First-principles data

- SnPtS4 (space group P2/m): r2SCAN meta-GGA volume 20 Å^3/atom
- BaTeF6 (space group Fm-3m): DFT (PBEsol) volume 25 Å^3/atom [lab value: BaTeF6 (Fdd2): volume = 16.11 Å³/atom (diffraction)]
- W3Nb2C2N3 (space group P3m1): r2SCAN+SOC volume 11 Å^3/atom
- La2BaO4 (space group Cmcm): HSE06 hybrid DFT volume 18 Å^3/atom
- InBNP (space group R3m): SCAN+rVV10 volume 14 Å^3/atom
- Cd6SeTe5 (space group Pmm2): r2SCAN meta-GGA volume 34 Å^3/atom
- FeB-type ZrSi: r2SCAN meta-GGA volume 18 Å^3/atom [lab value: volume = 17.41 Å³/atom (diffraction)]
- IrCu3 (space group I4/mmm): optB88-vdW volume 13 Å^3/atom
- NaCa4B3N6 (space group Im-3m): DFT (PBEsol) volume 13 Å^3/atom
- MgPb2SnS4 (space group P2/m): MACE-MPA-0 (machine-learned potential) volume 24 Å^3/atom
- Ag2SrSiSSe3 (space group P1): OFR2 volume 24 Å^3/atom
- PtRb2S2 (space group Immm): r2SCAN meta-GGA volume 26 Å^3/atom [lab value: volume = 26.33 Å³/atom (diffraction)]
- La2CoRh2Ni (space group C2/m): HSE06 hybrid DFT volume 17 Å^3/atom
- ScTaO4 (space group I-4m2): HSE06 hybrid DFT volume 13 Å^3/atom
- Al2GaBP4 (space group Pmm2): r2SCAN meta-GGA volume 18 Å^3/atom
- Al3Au5AgZr3 (space group Imm2): EAM (force field) volume 19 Å^3/atom